formula, space group, system, observed, method, remark, result
CGeSi10, Cm, -, -, MACE-MPA-0 (machine-learned potential), -, V/N 18.9 Å3/atom
ordered In0.4Ga0.4Al0.2Sb, Imm2, +3% (001) biaxial strain, -, PBE, -, distance from aluminum to the furthest atom in its first coordination sphere 2.742 Å; out-of-plane strain normal to (001) -2.949 %
corundum-type gallium(III) oxide, -, uniaxial strain ∥ [0001]: -1%, "unstrained Ga2O3 (α, corundum, R-3c): band gap = 5.1 eV", HSE06@PBE, -, calculated VBM–CBM gap 4.46 eV
β-Si3N4, P63/m, -2% biaxial strain in the (0001) plane, "unstrained Si3N4 (cubic spinel, Fd-3m): band gap = 4.8 eV (powder, soft X-ray absorption and emission spectroscopy)", HSE06@PBE, -, calculated lowest direct band-gap energy E_dir 5.750 eV
NbZrV2Si4, Pmm2, at 8 GPa, -, WC, -, calculated VBM–CBM gap 0.00 eV
matlockite-type BrFSr, -, -, -, WC, -, V/N 21.2 Å3/atom
Au3Be3HgMn, R3, -1.5% (0001) biaxial strain, -, PBEsol, -, density of states N(E) averaged over approximately EF ± 0.4 eV 0.307 states/eV per atom; largest local magnetic moment (spin contribution) 3.704 Bohr magnetons; energy relative to the unstrained structure 3.697 meV atom⁻¹; average in-plane stress (tensile positive) -2.742 GPa
sodium iron trifluoride, Cmcm, "spin-polarized, FM", "NaFeF3 (Pnma): ordered moment = 4.242 μB (for Fe, powder neutron diffraction)", PBEsol+U, -, largest local magnetic moment (spin contribution) 3.600 Bohr magnetons
IrMoS4, -, freestanding sheet, -, PBEsol, -, average distance from each atom to its closest neighbor 2.389 Å; thickness t measured between outermost atomic centres 3.154 Å; lattice parameter a 3.352 Å; cell parameter along the b axis 5.450 Å; mean first-shell distance at the S site 2.458 Å
dicesium trisulfide, Cmc21, strained +5.4% in shear between [010] and [001], -, r2SCAN+rVV10, -, me* 0.65 m_0
InO7Si2Y, C2, uniaxial strain ∥ [001]: -1%, -, PBE, -, V/N 12.8 Å3/atom
ordered GeSe0.5Te0.5, -, "freestanding sheet, biaxially strained in plane by +6%", -, r2SCAN+rVV10, -, VBM depth below vacuum 5.08 eV
CuPt-ordered InAlP2, R3m, -4.5% biaxial strain in the (0001) plane, -, PBE, without LO-TO splitting, highest phonon wavenumber at q = 0 (without LO–TO splitting) 430 cm⁻¹
Ba2ZrTiO6, Amm2, -, -, PBE, -, "ρ_calc 5.986 g/cm^3; average distance from each atom to its closest neighbor 2.203 Å; lattice parameter a 4.160 Å; cell parameter along the b axis 8.245 Å; unit cell dimension c 8.246 Å; ⟨dNN⟩ (Ba site, 12-fold coordination) 2.924 Å"
ordered Mg0.8Cd0.2O, R-3m, -, -, MACE-MPA-0 (machine-learned potential), -, second-order elastic constant C44 76.54 GPa; ν (Hill average) 0.249; aggregate compressional wave velocity VP 7.537 km s⁻¹; polycrystalline transverse sound velocity 4.360 km s⁻¹; elastic Debye temperature θD 659.8 K
cubic K2SiF6, Fm-3m, +1% biaxial strain in the (001) plane, -, PBE, -, static k value 6.7